Formula; Space group; Case; Method; Result; measured
tetragonal NdDyBiO4Cl; P4mm; -; HSE06; mean atomic volume 17.5 Å^3/atom; -
hexagonal LaTiRuO6; P6322; temperature: 300; Boltzmann equation in r2SCAN+U; "mean fractional linewidth ⟨Γ/ω⟩ at T = 300 K from the r2SCAN+U phonon Boltzmann equation 2.44 %; κ_C/(κ_P + κ_C) at T = 300 K (r2SCAN+U phonon BTE) 6.87 %"; -
La4Sn3; I-43d; (211) surface; r2SCAN; surface formation energy 0.94 J/m²; -
cubic Li3TaTe4; P-43m; -; r2SCAN+rVV10; "crystal density 4.27 g/cc; energy relative to competing phases 91 meV atom⁻¹; cohesive energy per atom 3.64 eV atom⁻¹"; -
tetragonal HgGa2SiAs4; I-42m; -; r2SCAN+rVV10; "crystal density 6.00 g/cc; cohesive energy per atom 3.22 eV atom⁻¹"; -
K3Au2; P42/mnm; -; r2SCAN; ΔE_f -0.27 eV atom⁻¹; -
monoclinic Ga5As5H5IBr4; Cm; -; r2SCAN+rVV10; "crystal density 4.25 g/cc; energy relative to competing phases 29 meV atom⁻¹; cohesive energy per atom 2.87 eV atom⁻¹"; -
tetragonal Zr3SnO8; P-4m2; -; G0W0 with spin-orbit coupling; calculated E_g 5.75 eV; -
orthorhombic Bi2As; Imma; (0 1 0) facet; r2SCAN+rVV10; work function Φ 3.88 eV; -
NiInCr4S8; F-43m; -; r2SCAN; ΔE_f -0.96 eV atom⁻¹; -
orthorhombic V2BN; Cmcm; -; r2SCAN; "shear modulus 220 GPa; Young's modulus of elasticity 518 GPa"; -
cubic Cu12Si5O16; I23; -; r2SCAN; calculated Kane energy at the minimum direct band gap 0.00 eV; -
BaYAlTiO6; Pc; (010) surface; r2SCAN; surface formation energy 1.27 J/m²; -
Mn2PtO6; Pbcn; -; r2SCAN+U; "crystal density 7.67 g/cc; energy relative to competing phases 22 meV atom⁻¹"; -
tetragonal lead molybdenum oxide; I41/amd; -; r2SCAN; mean atomic volume 17.1 Å^3/atom; PbMoO4 (I41/a): volume = 14.88 Å³/atom (diffraction)
orthorhombic silicon monoselenide; Cmc21; -; r2SCAN+rVV10; "crystal density 3.64 g/cc; energy relative to competing phases 47 meV atom⁻¹; cohesive energy per atom 4.09 eV atom⁻¹"; -
orthorhombic K2CuVSe2S2; Fdd2; -; HSE06; calculated E_g 2.08 eV; -
cubic V3W; Fm-3m; (1 1 0) facet; r2SCAN; work function Φ 4.77 eV; -
orthorhombic Ba2WO5; Cmc21; (1 1 0) facet; r2SCAN; surface formation energy 0.50 J/m²; -
RbHg2GaO4; P42/n; -; r2SCANh; mean atomic volume 22.9 Å^3/atom; -
tetragonal Pb2FeNbO6; I4mm; -; a switching path (energies and Berry phases in r2SCAN+U); intrinsic coercive electric field E_c 5.8 MV/cm; -
monoclinic Na2PO3; C2/m; -; HSE06; calculated min. direct gap 6.75 eV; -
tetragonal Hf2TiSiO8; I-4; -; r2SCAN; mean atomic volume 10.2 Å^3/atom; -
ScSnS3; R-3; start: r²SCAN, carriers: holes; G₀W₀@r2SCAN, with spin-orbit coupling where it matters, at 300 K; G0W0 hole density-of-states effective mass 4.12 m0; -
rhombohedral KHfTe2; R-3m; -; r2SCAN; bulk modulus B_0 39 GPa; -
rhombohedral Ti4GeB4N; R-3m; -; PBEsol; bulk modulus B_0 222 GPa; -
Mg6VO7; R-3; -; r2SCAN+U; "largest atomic magnetic moment 2.24 μ_B; saturation magnetization 0.00 T; energy gain of the FM state over the most stable alternative spin configuration -3 meV per magnetic atom"; -
CuBe4O4F; P-3m1; -; r2SCAN+U; "shear modulus 109 GPa; Young's modulus of elasticity 276 GPa"; -
trigonal Ag4S5; P3m1; no spin; r2SCAN+rVV10; mean atomic volume 20.1 Å^3/atom; -
α-manganous sulfide; Fm-3m; -; r2SCAN; bulk modulus B_0 84 GPa; bulk modulus = 74 GPa (powder, X-ray diffraction in a diamond anvil cell)
NbVTe2Cl6O2F8; Cm; -; r2SCAN+rVV10; net magnetic moment μ 0.00 Bohr magnetons per atom; -
cubic LaRu3C; Pm-3m; -; r2SCAN+rVV10; bulk modulus B_0 214 GPa; -